First-principles data

[HSE06] CsVSSe2 in P-1: largest atomic spin magnetic moment = 1.250 μB
[r2SCAN] Cu3O8P2 in R3 (remark: not the ground state): largest atomic spin magnetic moment = 0.700 μB; vs measured: Cu3O8P2 (P-1): ordered moment = 0.68 μB (for Cu)
[HSE06] NdSF in P4/nmm, (100) surface, 3.9 Å film: largest atomic spin magnetic moment = 2.835 μB
[r2SCAN] silver thallium chromium chloride (AgTl2CrCl6) in C2/m: largest atomic spin magnetic moment = 2.840 μB
[PBEsol] Rb11SrK4Zn8Ge8 in Cm (remark: doubtful): largest atomic spin magnetic moment = 0.015 μB
[BEEF-vdW] Br2I4Sn3 in P-3m1, Se substitutional on Br, dopant: Se, 12.5%: largest atomic spin magnetic moment = 0.193 μB
[LDA+U] vanadium gallium oxide (VGaO3) in Cmcm, (110) face, d_slab = 9.0 Å (remark: not the ground state): largest atomic spin magnetic moment = 1.842 μB
[PBEsol+U+SOC] lithium chromium selenide (LiCrSe2) in R-3m, (11-20) face, d_slab = 7.3 Å: largest atomic spin magnetic moment = 3.501 μB, maximum absolute site-resolved orbital moment m_orb = 0.017 μB
[HSE06] Cr2MnO8Te in Cmmm (remark: not the ground state): largest atomic spin magnetic moment = 2.882 μB
[DD-PBE0] intermetallic Na10SrSn12 in I-43m, neutral antisite Na on the Sn sublattice, supercell of 46 atoms (remark: doubtful: the result may have an error that comes from the set-up or the analysis): largest atomic spin magnetic moment = 0.088 μB
[r2SCAN] barium nickel vanadate (BaNi2V2O8) in R-3: largest atomic spin magnetic moment = 1.624 μB; vs measured: ordered moment = 1.55 μB (for Ni, 8 K, neutron powder diffraction)
[LDA] orthorhombic magnesium silicon nitride in Pna21, Re substitutional on Mg, dopant: Re, 12.5% (remark: doubtful: differences from other cells or methods may come from unequal k-meshes, smearings or other settings): largest atomic spin magnetic moment = 0.641 μB